We ran GGA-PBE on O4 Ti1 V1 (Pmn2_1) and found that its volume is 11.5 Å³/atom.
We ran GGA-PBE on N6 Ti2 V1 W3 (Imm2) and found that its volume is 9.8 Å³/atom.
When As1 In2 P1 (P-4m2) is calculated with SevenNet-l3i5 (machine-learned potential), the volume is 28.0 Å³/atom.
We ran GGA-PBEsol on tungsten monophosphide (P-6m2) and found that its volume is 14.3 Å³/atom. Experiment gives WP (Pnma) a volume of 14.39 Å³/atom (diffraction).
We ran vdW-DF-cx on Mo1 S6 V1 W1 (Cm) and found that its volume is 17.1 Å³/atom.
We ran GGA-PBE on C5 Ta4 (I4/m) and found that its volume is 12.1 Å³/atom.
We ran PET-OMat-S (machine-learned potential) on As3 Sn4 (R-3m) and found that its volume is 26.3 Å³/atom. Experiment gives it a volume of 24.76 Å³/atom (diffraction).
When Al1 Ga1 Mg1 O4 (Imma) is calculated with r2SCAN+rVV10, the volume is 9.8 Å³/atom.